Computed values

Calculations on BiSbS2I2 [Pmn21] with PBE+D3(BJ) yield a m<sub>e</sub>* of 0.33 m0.

Calculations on lithium manganese vanadium oxide (Li<sub>2</sub>MnV<sub>3</sub>O<sub>8</sub>) [R3m] (-1.5% uniaxial strain along [0001], other dimensions held) with revTPSS yield a m<sub>e</sub>* of 1.79 m0.

With DFT (r2SCAN), we obtain for potassium niobium tungsten oxide (KNbWO<sub>6</sub>) [Imma] a m<sub>e</sub>* of 0.77 m0.

With vdW-DF-cx, we obtain for a sheet of ZrTi2S6 (remark: doubtful: the gap is so narrow that the bands may be inverted) a m<sub>e</sub>* of 0.49 m0.

Calculations on HfZrC<sub>2</sub>O<sub>8</sub> [I-4m2] (at 1.5 GPa) with DFT (PBEsol) yield a m<sub>e</sub>* of 1.66 m0.

With DFT (r2SCAN), we obtain for Ta3VO10 [Pm] (-1.5% biaxial strain in the (001) plane) a m<sub>e</sub>* of 2.40 m0.

With DFT (PBE), we obtain for Ga<sub>2</sub>Al<sub>2</sub>PAs<sub>3</sub> [Cm] a m<sub>e</sub>* of 0.09 m0.

With DFT (PBE), we obtain for HfTiCl8 [P2] (remark: doubtful) a m<sub>e</sub>* of 4.91 m0.

Calculations on GeTiO<sub>3</sub> [P4mm] with DFT (PBEsol) (remark: doubtful) yield a m<sub>e</sub>* of 1.16 m0.

Calculations on Sn<sub>3</sub>Si<sub>2</sub>GeO<sub>12</sub> [P2] with DFT (r2SCAN) yield a m<sub>e</sub>* of 0.43 m0.

With rSCAN, we obtain for BeAl<sub>2</sub>P<sub>2</sub>S [P-6m2] (on the lattice of BeSc2P2S) a m<sub>e</sub>* of 0.45 m0.

With DFT (PBE), we obtain for 2H-SiC [P63mc] a m<sub>e</sub>* of 0.36 m0. In the lab, SiC (phase not stated) shows an electron mass of 0.6 m_e.

With DFT-LDA, we obtain for ordered In<sub>1.5</sub>Al<sub>0.5</sub>O<sub>3</sub> [Cm] a m<sub>e</sub>* of 0.16 m0.

Calculations on yttrium scandium indium nitride (Y<sub>2</sub>ScInN<sub>4</sub>) [R3m] (-3.6% biaxial strain in the (0001) plane) with DFT-LDA yield a m<sub>e</sub>* of 0.34 m0.

Calculations on SrMgCl4 [R-3m] with DFT (PBE) yield a m<sub>e</sub>* of 0.41 m0.

Calculations on alpha-Ga<sub>2</sub>O<sub>3</sub> [R-3c] with r²SCAN+D3(BJ) yield a m<sub>e</sub>* of 0.25 m0. When Ga2O3 (alpha (corundum, rhombohedral), R-3c) is measured, the electron mass is 0.297 m_e (film, in the basal plane, infrared ellipsometry).

Calculations on lead titanium tin oxide (Pb<sub>2</sub>TiSnO<sub>6</sub>) [P4mm] with DFT (PBEsol) yield a m<sub>e</sub>* of 0.77 m0.

With r²SCAN+rVV10, we obtain for α-Hg<sub>2</sub>MoO<sub>4</sub> a m<sub>e</sub>* of 0.60 m0.

With SCAN, we obtain for zincblende GaN a m<sub>e</sub>* of 0.16 m0. In the lab, it shows an electron mass of 0.15 m_e (zincblende).

With DFT (PBEsol), we obtain for ordered Ge<sub>2.5</sub>Si<sub>0.5</sub>N<sub>4</sub> [Pm] (-0.5% uniaxial strain along [010]) a m<sub>e</sub>* of 0.29 m0.

Calculations on HfTi3O8 [Cmmm] (+1.5% biaxial strain in the (100) plane) with optB88-vdW (remark: doubtful) yield a m<sub>e</sub>* of 1.10 m0.

With DFT (PBE), we obtain for TiSiC<sub>2</sub> [P3m1] a m<sub>e</sub>* of 0.92 m0.

With DFT (PBEsol), we obtain for Y<sub>4</sub>Sc<sub>2</sub>InGaN<sub>8</sub> [Cm] (-2.4% biaxial strain in the (001) plane) a m<sub>e</sub>* of 0.28 m0.

Calculations on KSbS<sub>2</sub> [R-3m] with PW91 yield a m<sub>e</sub>* of 0.25 m0.

With DFT (PBEsol), we obtain for Pb2ZrGeN4 [Cm] (at 10 GPa) a m<sub>e</sub>* of 0.48 m0.

Calculations on Cd<sub>3</sub>HgS<sub>3</sub>Se [Pm] (+3% uniaxial strain along [001], other dimensions held) with DFT (PBEsol) (remark: doubtful: the gap is so narrow that the bands may be inverted) yield a m<sub>e</sub>* of 0.05 m0.

With PBE+D3, we obtain for SiSe2 [Ibam] (-3.6% uniaxial strain along [001]) a m<sub>e</sub>* of 0.75 m0.

Calculations on lead zirconium hafnium oxide (Pb<sub>2</sub>ZrHfO<sub>6</sub>) [P4mm] with DFT (PBE) yield a m<sub>e</sub>* of 0.33 m0.

With SCAN, we obtain for ordered W<sub>0.25</sub>Mo<sub>0.75</sub>S<sub>2</sub> [Pmm2] (remark: doubtful) a m<sub>e</sub>* of 0.70 m0.

With r²SCAN+D3(BJ), we obtain for P<sub>4</sub>S<sub>5</sub> [P2<sub>1</sub>/m] (remark: doubtful) a m<sub>e</sub>* of 0.88 m0.

Calculations on wurtz-stannite MgCu<sub>2</sub>SiSe<sub>4</sub> (-1.5% uniaxial strain along [100]) with DFT (r2SCAN) yield a m<sub>e</sub>* of 0.17 m0.

With DFT (r2SCAN), we obtain for Zn<sub>4</sub>SSe<sub>2</sub>Te [P3m1] (+2.4% biaxial strain in the (0001) plane, other dimensions held) a m<sub>e</sub>* of 0.14 m0.